First-principles data

cubic TaB (space group #225) by RPBE → cell volume per atom 12 Å3/atom [observed: TaB (Cmcm): volume 11.21 Å³/atom (diffraction)]
orthorhombic HfTiSe$_{4}$ (space group #74) by PBE+rVV10L → cell volume per atom 24 Å3/atom
orthorhombic Sc$_{5}$GaN$_{6}$ (space group #38) by GGA-PBEsol → reciprocal of the direction-averaged inverse hole effective mass 0.363 m_e
stannite HgCu$_{2}$GeS$_{4}$ (space group #121), +2.25% axial strain along [110] at fixed cross-section by SevenNet-0+D3(BJ) (machine-learned potential) → E$_{strain}$ 3.574 meV atom⁻¹, uniaxial stress σ (positive in tension) 2.558 GPa
hexagonal Pt$_{6}$MoNb (space group #187) by r²SCAN → lattice parameter a 5.547 angstrom, c 4.648 angstrom, density ρ 18.22 g/cm³, average nearest-neighbour interatomic distance 2.732 angstrom, shortest Pt–X distance (X in the first shell) 2.697 angstrom, largest Pt–ligand distance in the first coordination shell 2.850 angstrom
monoclinic TiSe$_{2}$O$_{6}$ (space group #14), (100) in-plane biaxial strain of +3% by r2SCAN+D3(BJ)-ATM → cell volume per atom 14 Å3/atom [observed: unstrained TiSe2O6 (P21/c): volume 13.75 Å³/atom (diffraction)]
orthorhombic CdSeO$_{3}$ (space group #62), applied [010]–[100] shear of +1.12% by HSE06@PBE → calculated minimum vertical band gap 4.733 eV
trigonal CuMgSrAs$_{2}$ (space group #156) by MACE-MPA-0 (machine-learned potential) → minimum optical phonon frequency ω$_{min}$ at the Γ point (imaginary modes negative) 80.39 cm^-1
Mo2Se3Te (space group P3m1) by LDA → calculated minimum vertical band gap 1.171 eV [observed: Mo2Se3Te (alloy, P63/mmc): optical gap 1.42 eV (1 layer, photoluminescence peak)]
trigonal Mg$_{2}$CaSb$_{2}$ (space group #164), (10-10) in-plane biaxial strain of +1.2% by GGA-PBEsol → minimum optical phonon frequency ω$_{min}$ at the Γ point (imaginary modes negative) 76.23 cm^-1, average high-frequency dielectric constant 10.68, isotropically averaged refractive index n(λ → ∞) 3.268
half-Heusler NiLuSb by GGA-PBEsol → cell volume per atom 20 Å3/atom [observed: volume 20.04 Å³/atom (diffraction)]
A-site-ordered spinel Cr$_{4}$GaCuS$_{8}$ by GGA-PBE → cell volume per atom 18 Å3/atom
Zr3CN2 (space group C2/m), C2/m order with 44% unlike pairs by TPSS → density of states within about 0.4 eV of the Fermi energy 0.282 states/eV per atom
PdPtTe2 (space group P-3m1) by GGA-PBEsol → elastic constant C$_{13}$ 95.25 GPa, elastic constant C$_{33}$ 183.6 GPa, elastic constant C$_{44}$ 18.81 GPa, Poisson's ratio (Voigt–Reuss–Hill average) 0.415, longitudinal wave velocity of the polycrystalline aggregate 3.776 km/s, polycrystalline transverse sound velocity 1.438 km/s
scheelite-type ReNaO$_{4}$, (001) in-plane biaxial strain of +3.6% by HSE06@PBE → calculated electronic band gap 5.3 eV
tetragonal Bi$_{2}$MnMg (space group #129) by GGA-PBEsol → density ρ 8.698 g/cm³, average nearest-neighbour interatomic distance 2.952 angstrom, lattice parameter a 4.423 angstrom, c 9.706 angstrom, mean bond length between the Mg site and its 12 nearest neighbours 3.246 angstrom
tetragonal LiKO (space group #139) by GGA-PBEsol → electron band mass 0.49 m_e
orthorhombic Zn$_{5}$SSe$_{3}$Te (space group #44), (001) in-plane biaxial strain of -1.6% by Stillinger-Weber (force field) → E$_{strain}$ 4.393 meV atom⁻¹, mean in-plane stress σ$_{∥}$ (positive = tensile) -1.869 GPa
cubic Cd$_{3}$Pd (space group #221) by GGA-PBE → cell volume per atom 19 Å3/atom
tetragonal Fe (space group #139), applied [110]–[001] shear of +2.25% by MEAM (force field) → E$_{strain}$ 1.388 meV atom⁻¹, shear stress τ 1.693 GPa
CuBr, 2D sheet, same cell size and shape as CuI by GGA-PBEsol → valence band maximum below the vacuum level 5.2 eV
tetragonal PbHgF$_{6}$ (space group #123) by r²SCAN → density of states within about 0.2 eV of the Fermi energy 0.125 states/eV per atom
D022 Al$_{3}$Ta by BLYP → cell volume per atom 16 Å3/atom [observed: volume 15.75 Å³/atom (293 K, diffraction)]
rhombohedral ScSb$_{3}$Se$_{4}$Te$_{2}$ (space group #160) by PBE+D3(BJ) → enthalpy of formation -0.6 eV/atom